{"compound": "InGa2P2Sb", "space_group": "Cm", "method": "vdW-DF", "remark": "doubtful: it includes the strain energy of another functional's geometry", "formation energy [eV/atom]": -0.22}
{"compound": "Pt3Au2 intermetallic", "system": "(0001)-cut slab, t_film ≈ 12 Å, surface ∥ parent {111}_cubic, outermost Pt → Pd", "method": "DFT-r2SCAN", "density of states within about 0.2 eV of the Fermi level [states/eV per atom]": 0.698}
{"compound": "uranium rhenium oxide (URe3O12)", "space_group": "Im-3m", "method": "PBEsol+U", "density of states within about 0.4 eV of the Fermi level [states/eV per atom]": 0.325}
{"compound": "titanium zirconium tantalum selenide (TiZrTaSe6)", "system": "Sn_Ti defect in a sheet, 1/4 substitution", "method": "MACE-MPA-0 (machine-learned potential)", "substitution energy [eV]": 2.69}
{"compound": "Pt4Pd3 intermetallic", "space_group": "Immm", "system": "neutral v_Pt defect (next to 5 Pd and 7 Pt), 35-atom supercell, Pd-rich conditions", "method": "SOGGA", "remark": "doubtful: it includes the strain energy of another functional's geometry", "formation energy [eV]": 1.69}
{"compound": "SrLa4Ag5 intermetallic", "space_group": "P4/mmm", "method": "DFT-PBEsol", "bulk modulus [GPa]": 51}
{"compound": "rubidium potassium copper arsenide (RbK2Cu3As2)", "space_group": "R-3m", "system": "Bi_As defect, 1/8 substitution", "method": "DFT-r2SCAN", "calculated widest gap near the Fermi level [eV]": 1.339, "calculated gap between filled and empty levels [eV]": 1.339}
{"compound": "TiPt2Al intermetallic", "space_group": "P4/mmm", "system": "neutral Al_Ti defect, 48-atom supercell at -1% (001) epitaxial strain", "method": "DFT-r2SCAN", "density of states within about 0.4 eV of the Fermi level [states/eV per atom]": 0.597}
{"compound": "Si11C", "space_group": "P3m1", "method": "DFT-r2SCAN", "lattice constant a [Å]": 3.718, "lattice constant c [Å]": 18.56}
{"compound": "TiPt4Se8Te2", "space_group": "P3m1", "system": "neutral Te_Pt defect (site 3 of 4), 45-atom supercell", "method": "HSE06+D3(BJ)", "net spin moment of the cell [μB]": 0.277, "largest spin moment on one atom [μB]": 0.124}
{"compound": "barium hafnium indium oxide (Ba3Hf2InO9)", "space_group": "P-3m1", "system": "Sr_Ba defect (site 1 of 2), 1/6 substitution", "method": "DFT (LDA)", "density of states within about 0.4 eV of the Fermi level [states/eV per atom]": 0.719}
{"compound": "Au2GeBi2", "space_group": "P-1", "system": "(010) surface, slab thickness = 18.0 Å", "method": "DFT-r2SCAN", "surface energy [J/m2]": 0.45}
{"compound": "Lu2GeSiO7", "space_group": "Cm", "system": "Ga_Si defect, 1/4 substitution", "method": "MN15", "remark": "doubtful", "calculated widest gap near the Fermi level [eV]": 4.319}
{"compound": "Pd3Ni intermetallic", "space_group": "P4/mmm", "system": "neutral v_Ni defect, 32-atom supercell, Pd-rich conditions", "method": "DFT-r2SCAN", "formation energy [eV]": 0.97}
{"compound": "MgGa2", "space_group": "P63/mmc", "system": "(0001) surface, 6.8 Å film", "method": "optB88-vdW", "calculated band gap [eV]": 0.00}
{"compound": "ZrNb2Mo2 intermetallic", "space_group": "Cmcm", "method": "DFT (LDA)", "density of states within about 0.2 eV of the Fermi level [states/eV per atom]": 1.129}
{"compound": "magnesium aluminum selenide (Mg2Al2Se5)", "space_group": "P-3m1", "system": "Sn_Al defect, 1/8 substitution", "method": "DFT (LDA)", "remark": "doubtful", "net spin moment of the cell [μB]": 0.500, "largest spin moment on one atom [μB]": 0.083}
{"compound": "L21 TiCo2Al", "method": "DFT (LDA)", "density of states within about 0.4 eV of the Fermi level [states/eV per atom]": 0.748, "spin polarisation near the Fermi level [%]": 15.41, "largest spin moment on one atom [μB]": 0.361, "expt.": "ordered moment 0.35 μB (for Co)"}
{"compound": "Ca4MgTe5", "space_group": "Immm", "method": "DFT-r2SCAN", "elastic Debye temperature [K]": 258.2}
{"compound": "PtCu2 intermetallic", "space_group": "P-3m1", "system": "(11-20) surface, slab thickness = 4.0 Å", "method": "EV93", "density of states within about 0.2 eV of the Fermi level [states/eV per atom]": 0.825}
{"compound": "yttrium cobalt aluminum germanide (Y2Co3AlGe4)", "space_group": "P-4m2", "system": "neutral v_Y defect, 30-atom supercell, referenced to the pure elements", "method": "MACE-MPA-0 (machine-learned potential)", "formation energy [eV]": 4.06}
{"compound": "PtGaAl4 intermetallic", "space_group": "I4_1/amd", "system": "(110) surface, slab thickness = 10.5 Å", "method": "DFT-HSE06", "density of states within about 0.2 eV of the Fermi level [states/eV per atom]": 0.298}
{"compound": "titanium nickel silicide (TiNi3Si8)", "space_group": "R-3m", "system": "Pd_Ni defect (site 2 of 2), 1/12 substitution", "method": "HISS", "density of states within about 0.4 eV of the Fermi level [states/eV per atom]": 0.261}
{"compound": "D024 TiNi3", "system": "(0001) surface, slab thickness = 10.3 Å", "method": "DFT-r2SCAN", "calculated band gap [eV]": 0.00}